[HSE06@PBE] monoclinic GeSiO4 [P2_1/c], +2.4% biaxial strain in the (010) plane: calculated minimum direct band gap = 4.084 eV
[PBEsol] MoSSe, sheet, +1.5% biaxial strain in its plane: calculated minimum direct band gap = 1.511 eV
[PBE+D3(BJ)] α-SnO [P4/nmm], -2.25% biaxial strain in the (001) plane, other dimensions held: lowest zone-center optical phonon frequency (negative if imaginary) = 115.9 cm-1
[PBE] tetragonal AuGaTe2 [P4/nmm], +3% biaxial strain in the (001) plane, other dimensions held (remark: doubtful): strain energy = 18.99 meV/atom
[HSE06] tetragonal ZrO2 [P4_2/nmc]: calculated band gap E_g = 5.73 eV [lab value: band gap 5.8 eV (tetragonal)]
[PBE] orthorhombic Fe3Co5B4 [Amm2]: density of states within about 0.4 eV of the Fermi energy = 0.894 states/eV per atom, spin polarisation near the Fermi level = -38.50 %, maximum local spin moment = 2.178 μ_B
[PBEsol] Ge7Si [P3m1]: bulk modulus K = 71 GPa
[WC] trigonal PbSi5C6 [P31m] (remark: doubtful): m_e* = 0.38 m₀
[PBEsol+D3(BJ)] MgBeSe2 [P63mc]: m_e* = 0.20 m₀
[PBEsol] orthorhombic ZrTi3O8 [C222], +3.6% shear strain between [100] and [010] (remark: doubtful: the cells may differ in a second way, such as a distortion that only some of them made, so their differences needn't come from the stated change): hole eff. mass (directional harmonic avg.) = 2.584 m₀
[r²SCAN] orthorhombic YVO3 [Pnma], started as Pnma (remark: doubtful: it includes the strain energy of another functional's geometry): E_f = -3.33 eV atom⁻¹
[PET-OMat-S (machine-learned potential)] rhombohedral TaTiSi2 [R-3m], -1% biaxial strain in the (0001) plane: cell volume per atom = 16.7 Å^3/atom
[PBE0@PBE] cubic K2ReBr6 (remark: not the ground state): maximum local spin moment = 2.209 μ_B
[PET-OMat-S (machine-learned potential)] trigonal PbSi2C2Sn [P3m1]: lowest zone-center optical phonon frequency (negative if imaginary) = 23.67 cm-1
[r²SCAN] TaMn2 Laves phase, +1.6% biaxial strain in the (0001) plane: cell volume per atom = 13.1 Å^3/atom [lab value: unstrained TaMn2 (P63/mmc): volume 13.26 Å³/atom (diffraction)]
[PBE0@PBE] monoclinic GaAlO3 [Cm], +2% biaxial strain in the (100) plane: calculated band gap E_g = 5.56 eV [lab value: GaAlO3 (alloy, R-3c): band gap 6.45 eV (film, XPS energy-loss onset)]